DFT results

Cu2SrO2 (space group I41/amd, tetragonal); HSEsol; volume per atom 14.2 Å³ per atom
AlBr3 (space group P21/c, monoclinic); r2SCAN0; volume per atom 35.5 Å³ per atom [lab value: volume 34.16 Å³/atom (293 K, diffraction)]
C40 VSi2; OFR2; volume per atom 12.5 Å³ per atom [lab value: volume 12.82 Å³/atom (diffraction)]
PbPd3 (space group Pm-3m, cubic); B3LYP; volume per atom 17.9 Å³ per atom [lab value: volume 16.16 Å³/atom (diffraction)]
Fe2Mo3O8 (space group P63mc); revPBE; volume per atom 11.4 Å³ per atom [lab value: volume 11.16 Å³/atom (diffraction)]
spinel In2CdO4 (space group Fd-3m, cubic); PBEsol; volume per atom 13.9 Å³ per atom [lab value: volume 13.75 Å³/atom (diffraction)]
Ba2RbP5O15 (space group Pc, monoclinic); vdW-DF-cx; volume per atom 15.0 Å³ per atom [lab value: volume 14.94 Å³/atom (173 K, diffraction)]
fluorite ThO2; BEEF-vdW; volume per atom 14.9 Å³ per atom [lab value: volume 14.63 Å³/atom (diffraction)]
cuprostibite (Cu2Sb); PBE; volume per atom 16.7 Å³ per atom [lab value: volume 16.28 Å³/atom (diffraction)]
AuHf2 (space group I4/mmm, tetragonal); optB86b-vdW; volume per atom 20.1 Å³ per atom [lab value: volume 20.19 Å³/atom (diffraction)]
ZnCo2O4 (space group Fd-3m); vdW-DF2; volume per atom 10.3 Å³ per atom
ZrCuRbS3 (space group Cmcm, orthorhombic); B3LYP; volume per atom 24.1 Å³ per atom